Computed values

## cubic Laves phase Pd2Sr
r2SCAN results
volume: 20.3 Å³ per atom
measured: volume 19.97 Å³/atom (diffraction)